Q: What does optB86b-vdW give for face-centered cubic platinum?
A: The DOS within ~0.2 eV of EF is 1.863 states/eV per atom, the Fermi velocity averaged over the Fermi surface is 4.158 10⁵ m/s, the G_Hill is 61.49 GPa, the Young's modulus E in the Hill approximation is 171.4 GPa, the second-order elastic constant C11 is 331.8 GPa and the second-order elastic constant C12 is 236.7 GPa.
When it is measured, the shear modulus is 61 GPa (polycrystal, 291 K, pure, cast), the Young's modulus is 168 GPa (fcc), the C11 is 347 GPa (fcc) and the C12 is 250.7 GPa (single crystal, 300 K).

Task: estimate the GGA-PBEsol result for TlGeN2 (#194) (at 3 gigapascals).
Answer: unit-cell parameter a 3.496 angstrom, c lattice constant 11.75 angstrom, density ρ 8.143 g/cm3, avg. NN distance rNN 1.898 angstrom, shortest Tl–X distance (X in the first shell) 2.342 angstrom and longest Tl bond length in the first coordination shell 2.342 angstrom

Task: estimate the r²SCAN result for GaB5As6 (#25) (ε_[001] = -3%, uniaxial).
Answer: volume per atom 14.8 A^3/atom

Task: estimate the Stillinger-Weber (force field) result for CdHg2Se3 (P3m1).
Answer: second-order elastic constant C44 20.19 GPa, νH 0.312, longitudinal sound velocity vl (polycrystalline) 3.330 km s⁻¹, polycrystalline transverse sound velocity 1.741 km s⁻¹ and Debye temperature (elastic) 191.0 K

Task: estimate the GGA-PBEsol result for chalcopyrite AISe ((001) in-plane biaxial strain of -1%) (remark: without LO-TO splitting).
Answer: top zone-centre optical mode 205 cm⁻¹
As measured, unstrained AgInSe2 (I-42d) has a highest zone-centre phonon of 219 cm⁻¹ (single crystal, polarised far-infrared reflectivity at room temperature).

Task: estimate the GGA-PBE result for Y2PbZrO6 (R32) (remark: doubtful: it includes the strain energy of another functional's geometry).
Answer: E_form -2.74 eV atom⁻¹

Q: What does PET-MAD-S 1.6 (machine-learned potential) give for H-LaBO3 (P21/m) (-1% uniaxial strain along [001])?
A: The volume per atom is 12.7 A^3/atom.
Measurements on unstrained LaBO3 (P21/m) find a volume of 12.86 Å³/atom (diffraction).

Q: What does GGA-PBE give for NaGeNO (#29)?
A: The electron effective mass m* is 0.33 m_e.

Task: estimate the LDA result for GeSb2Se4 (#119) (at 1 gigapascals).
Answer: volume per atom 24.5 A^3/atom

Q: What does GGA-PBE give for NiFe2 (Fm-3m)?
A: The DOS within ~0.2 eV of EF is 1.060 states/eV per atom, the Fermi velocity averaged over the Fermi surface is 2.788 10⁵ m/s, the spin polarization around the Fermi energy is -74.88 % and the maximum spin magnetic moment on a single atom is 2.806 Bohr magnetons.

Q: What does PET-OMAD-S (machine-learned potential) give for SnGe (C2/m) (+0.75% biaxial strain in the (001) plane)?
A: The lowest zone-centre optic mode frequency (negative when imaginary) is 44.20 cm⁻¹.

Task: estimate the GGA-PBEsol result for In2CuAg5 (#6).
Answer: E_form -0.03 eV atom⁻¹

Task: estimate the PBE+D3(BJ) result for germanium disulphide (#137).
Answer: theoretical lowest direct bandgap 1.220 eV

Task: estimate the GGA-PBEsol result for MoCrO6 (#99).
Answer: E_form -1.75 eV atom⁻¹

Task: estimate the HSE06@PBE result for t-lanthanum orthoniobate.
Answer: theoretical band gap Eg 6.18 eV
In experiments on LaNbO4 (monoclinic fergusonite, C2/c), the band gap is 4.35 eV (powder, UV-vis diffuse reflectance).

Task: estimate the PBE+D3(BJ) result for MoBr3 (P63/mcm) (-0.8% biaxial strain in the (10-10) plane) (remark: doubtful: the k-mesh, or the interpolation on it, may be too coarse).
Answer: net spin moment 0.54 μB per atom

Q: What does SevenNet-0 (machine-learned potential) give for Na3ClI2 (#164)?
A: The E_form is -1.53 eV atom⁻¹.

Q: What does vdW-DF-cx give for CuC2N2S2 (#2) ((010)-plane biaxial strain: +2%, cell clamped out of plane)?
A: The theoretical band gap Eg is 0.00 eV.
Experimentally, unstrained CuC2N2S2 (triclinic chain structure, P-1) has a band gap of 1.3 eV (powder, diffuse reflectance).

Q: What does HSE06@PBE give for CdMg3Te4 (#215) ([001], [110] shear strain component = +3.38%)?
A: The theoretical lowest direct bandgap is 2.397 eV.
In the lab, CdMg3Te4 (alloy, F-43m) shows a band gap of 2.8 eV (film).

Task: estimate the GGA-PBE result for MgBNi3 (#221) (in the unit cell of MgCNi3).
Answer: avg. NN distance rNN 2.068 angstrom and average distance from the B site to its 6 nearest neighbors 1.910 angstrom

Task: estimate the GGA-PBEsol result for Ag2Mg3Se4 (#215).
Answer: lowest zone-centre optic mode frequency (negative when imaginary) 38.38 cm⁻¹ and birefringence (ne − no) 0.000

Q: What does Tersoff (force field) give for Ge2Si (#119) ((110) in-plane biaxial strain of +2%)?
A: The volume per atom is 22.2 A^3/atom.

Task: estimate the PBE+D4 result for ice VIII (H2O) (I41/amd) (remark: doubtful: it includes the strain energy of another functional's geometry).
Answer: energy relative to the C2221 phase 4.34 meV/atom

Task: estimate the GGA-PBE result for wurtzite beryllium monoxide (#186) (ε_[0001] = +0.8%, uniaxial).
Answer: average ε∞ 3.098
Experiment gives unstrained BeO (P63mc) an electronic permittivity of 2.9 (square of refractive index).

Q: What does SevenNet-0 (machine-learned potential) give for Mg2SnSiSb4 (I-4) (remark: without LO-TO splitting)?
A: The top zone-centre optical mode is 280 cm⁻¹.

Task: estimate the MACE-MPA-0+D3(BJ) (machine-learned potential) result for rock-salt lithium hydride.
Answer: volume per atom 7.4 A^3/atom
Experimentally, it has a volume of 8.16 Å³/atom (diffraction).

Task: estimate the r²SCAN result for ScNbC2 (P4/mmm).
Answer: volume per atom 11.7 A^3/atom

Task: estimate the GGA-PBEsol result for lanthanum scandium oxide (#194).
Answer: ε(0) 19.8
Measurements on LaScO3 (Pnma) find a static permittivity of 30 (298 K).

Q: What does MACE-MPA-0 (machine-learned potential) give for Cu5Co (#123)?
A: The second-order elastic constant C44 is 83.64 GPa, the νH is 0.332, the longitudinal sound velocity vl (polycrystalline) is 4.856 km s⁻¹, the polycrystalline transverse sound velocity is 2.434 km s⁻¹ and the Debye temperature (elastic) is 356.4 K.

Q: What does PET-MAD-S 1.6+D3(BJ) (machine-learned potential) give for HfGeS3Se (P3m1)?
A: The second-order elastic constant C44 is 7.89 GPa.

Q: What does LDA give for LuLaN2 (#123)?
A: The volume per atom is 15.4 A^3/atom.

Q: What does r2SCAN+rVV10 give for TaZrC2 (#166)?
A: The DOS within ~0.2 eV of EF is 0.264 states/eV per atom and the Fermi velocity averaged over the Fermi surface is 7.797 10⁵ m/s.